First-principles data

compound & space group & case & functional & remark & volume [Å³/atom] & observed \\
\hline
hexagonal Cu2 Ti1 & P6/mmm & - & PET-OMat-S (machine-learned potential) & - & 13.2 & - \\
orthorhombic Cr1 Mn2 O8 W1 & Amm2 & (1,1) superlattice & PBEsol & - & 12.7 & - \\
MoSi2-type Au$_2$Al & I4/mmm & - & PET-OMAD-S (machine-learned potential) & - & 16.1 & - \\
monoclinic Al1 Ga1 Rb2 S4 & Pm & (2,2) superlattice & HSE06 & - & 32.7 & - \\
K2Ga2O2TeS & Pmm2 & 1 + 1 superlattice & SevenNet-0 (machine-learned potential) & - & 23.6 & - \\
orthorhombic Cu2 Pd3 Sb1 & Cmmm & - & PBEsol & - & 14.5 & - \\
orthorhombic Al1 Fe1 P1 Ru1 & Pmm2 & (1,1) superlattice & r²SCAN & doubtful & 13.3 & - \\
Sc8FeRuCo2 & P422 & 1 + 1 superlattice & PBEsol & - & 18.2 & - \\
cubic KCdF$_3$ & Pm-3m & - & SevenNet-0 (machine-learned potential) & - & 17.9 & KCdF3 (Pnma): volume = 16.13 Å³/atom (diffraction) \\
cubic Hf6 Pd1 Pt1 & Pm-3 & - & PBEsol & - & 19.1 & - \\
CaIrO3-type MgGeO$_3$ & - & - & PBEsol & - & 9.2 & MgGeO3 (C2/c): volume = 10.88 Å³/atom (293 K, diffraction) \\
MgSc2O & R-3m & - & SevenNet-l3i5 (machine-learned potential) & - & 17.3 & - \\